Computed values

fluorite calcium difluoride | PBEsol | static ε_r 8.1; vs measured: static permittivity = 6.8 (at 300 K, by the method of substitution, on single crystals)
NbPS (Immm) | r2SCAN | enthalpy of formation -0.98 eV atom⁻¹